When Cu₂Cd (P6₃/mmc) (uniaxially strained by +1% along [112̄0]) is calculated with PBEsol, the ⟨ε_⊥⟩ is -0.356 %.
We ran PBEsol on BaSrTi₂O₆ (Pm) and found that its effective mass of electrons is 0.63 m_0.
We ran PBE+U on Sr₄RuMnO₈ (Cmmm) and found that its enthalpy of formation is -2.64 eV/atom.
We ran PBEsol on RuNiSi4 (R-3m) (at 2.5 GPa) and found that its calculated bandgap energy is 0.00 eV.
We ran PBE on MoSnO₄ (Cmmm) and found that its net magnetization is 0.00 μB per atom.
We ran PBEsol on ScTaO₄ (Pnc2) (uniaxially strained by +0.8% along [001]) (remark: without LO-TO splitting) and found that its top zone-centre optical mode is 840 cm⁻¹.
When TiTaRuCu (F4̄3m) is calculated with MACE-MPA-0 (machine-learned potential) (remark: without LO-TO splitting), the top zone-centre optical mode is 211 cm⁻¹.
We ran SevenNet-0 (machine-learned potential) on Pd₆Si₂Ge (P3) (remark: doubtful: it relaxed to a cell whose proportions differ from the given one's by over 8%) and found that its V/N is 14.9 Å^3/atom.
We ran PBEsol+D3(BJ)+SOC on Zn2SeTe (P-4m2) and found that its calculated minimum direct energy gap is 0.505 eV. In experiments on ZnSe0.5Te0.5 (alloy, F-43m), the band gap is 2.3 eV.
When rutile SnO2 (P42/mnm) is calculated with LDA, the shear modulus (VRH average) is 91.58 GPa, the Young's modulus E in the Hill approximation is 239.4 GPa, the elastic stiffness coefficient c11 is 246.7 GPa, the elastic stiffness coefficient c13 is 154.8 GPa and the elastic stiffness coefficient c33 is 428.5 GPa. Measurements on it find a shear modulus of 101.8 GPa (single crystal, average of measured elastic constants), a Young's modulus of 263 GPa (298 K), a C11 of 261.7 GPa (single crystal), a C13 of 155.5 GPa (cassiterite (rutile structure), 298 K) and a C33 of 449 GPa (single crystal, ultrasonic pulse superposition).
We ran LDA on CdSn3S2Se2 (R-3m) (+1% biaxial strain in the (0001) plane) and found that its (0001) out-of-plane strain is -1.166 %.
We ran PBE on MnHfO₃ (R3c) ((0001)-plane biaxial strain: +1.5%) and found that its V/N is 12.3 Å^3/atom.
We ran PBE on ZnSiN2 (P3m1) (+1.2% biaxial strain in the (0001) plane) (remark: without LO-TO splitting) and found that its top zone-centre optical mode is 972 cm⁻¹.
When a two-dimensional crystal of HfZrTiS₆ is calculated with PBE, the CBM depth below vacuum is 5.47 eV.
When Ba₂ZrPbO₆ (I4/m) is calculated with PBEsol (remark: doubtful: the cell is unstable against strain in DFT), the Young's modulus E in the Hill approximation is 82.43 GPa and the VRH Poisson's ratio is 0.403.
We ran PBEsol on ZrSnO4 (Cmmm) and found that its static dielectric constant κ is 19.4.